Calculated properties

With DD-r2SCANH, we obtain for Cs2OsO2F4 (space group C2/m) (-2.4% [001] uniaxial strain) a calculated lowest direct bandgap of 5.586 eV.
With GGA-PBEsol, we obtain for Cd5ZnSeS3Te2 (space group Cm) (-1% biaxial strain in the (010) plane) an atomic volume of 26.9 A^3/atom.
With GGA-PBEsol, we obtain for LaYOs4 (space group F-43m) (remark: without LO-TO splitting) a highest phonon wavenumber at q = 0 (without LO–TO splitting) of 204 cm^-1.
Experiment gives LiNbO3 (R3c) a volume of 10.63 Å³/atom (293 K, diffraction). With GGA-PBEsol, we obtain for LiNbO3 (space group P-1) an atomic volume of 12.2 A^3/atom.
Calculations on CaRuRhAs2 (space group I-4m2) with GGA-PBEsol yield a bulk elastic modulus of 101 GPa.
In the lab, AlAs (F-43m) shows a highest zone-centre phonon of 363 cm⁻¹ (zinc blende, Raman). Calculations on zinc-blende AlAs (space group F-43m) with r2SCAN+D4 (remark: without LO-TO splitting) yield a highest phonon wavenumber at q = 0 (without LO–TO splitting) of 362 cm^-1.
Calculations on LaHTeSe (space group Pm) with PET-MAD-S 1.6+D3(BJ) (machine-learned potential) yield an atomic volume of 26.8 A^3/atom.
Calculations on TaRh (space group P4/mmm) with GGA-PBEsol yield a bulk elastic modulus of 262 GPa.
Calculations on In4GaP2Sb3 (space group R3m) with DFT-LDA yield an atomic volume of 28.9 A^3/atom.
Calculations on CsCl-type YAg with r²SCAN (remark: doubtful: two programs disagree under PBEsol) yield an electron-phonon coupling constant λ of 0.335.
Calculations on Ag2Cu5Al (space group I4/mmm) with r2SCAN+SOC yield an atomic volume of 13.3 A^3/atom.
Calculations on SrPt6B2 (space group P6/mmm) with optB86b-vdW yield a density of electronic states g(E) within roughly 0.2 eV on either side of the Fermi level of 0.280 states/eV per atom.
With vdW-DF2, we obtain for Zn2Cd3SSe4 (space group Imm2) a ΔH_f of -0.69 eV atom⁻¹.
With MACE-MPA-0 (machine-learned potential), we obtain for RbCaSbI6 (space group P312) a shear modulus (VRH average) of 3.60 GPa, an E_VRH of 9.44 GPa, a single-crystal elastic constant C11 of 17.75 GPa, a single-crystal elastic constant C12 of 8.88 GPa, a single-crystal elastic constant C13 of 5.56 GPa and a single-crystal elastic constant C33 of 8.12 GPa.
Calculations on Zr2Zn2AlIn3 (space group Fmmm) with GGA-PBEsol yield a bulk elastic modulus of 101 GPa.
Calculations on CGeSi6 (space group Cm) with HSE yield an atomic volume of 17.5 A^3/atom.
Calculations on InSb3STeSe4 (space group Cm) with HSE06+D3(BJ) (remark: doubtful: it includes the strain energy of another functional's geometry) yield a mixing enthalpy with respect to Cm InSb3STe5 and Cm InSb3SSe5 of 2.520 meV/atom.
Calculations on Mg3Hf2TiIr3Al3 (space group Imm2) (biaxially strained by +0.75% in the (001) plane) with HSE yield a calculated band gap of 1.50 eV.
Calculations on GdLaN2 (space group R-3m) with HSE yield an atomic volume of 16.9 A^3/atom.
With GGA-PBEsol, we obtain for InAlN2 (space group P3m1) (at 6 GPa) a lowest zone-centre optic mode frequency (negative when imaginary) of 137.2 cm^-1, an orientation-averaged phonon thermal conductivity at 300 K of 102.3 W m-1 K-1, a lattice thermal conductivity perpendicular to the c axis at 300 K of 113.5 W m-1 K-1 and a direction-averaged lattice contribution to the thermal conductivity at 300 K with every element isotopically pure of 103.5 W m-1 K-1.
With r2SCAN+rVV10, we obtain for NbTeS4 (space group C2/m) (remark: doubtful: it includes the strain energy of another functional's geometry) a ΔH_f of -0.54 eV atom⁻¹.
With r²SCAN, we obtain for ZnTiF6 (space group Fm-3m) (+3% biaxial strain in the (001) plane) a lowest zone-centre optic mode frequency (negative when imaginary) of 38.28 cm^-1, an orientationally averaged electronic relative permittivity ε_r,∞ of 2.335, a n_avg (long-wavelength limit, mean over directions) of 1.528 and a refractive index difference n_e − n_o of -0.006.
Calculations on CdPbAs2 (space group P-4m2) (on the lattice of CdSnAs2) with TASK yield a density of electronic states g(E) within roughly 0.2 eV on either side of the Fermi level of 0.068 states/eV per atom.
With r²SCAN, we obtain for Hf2VMoGa2 (space group P-4m2) an atomic volume of 17.0 A^3/atom.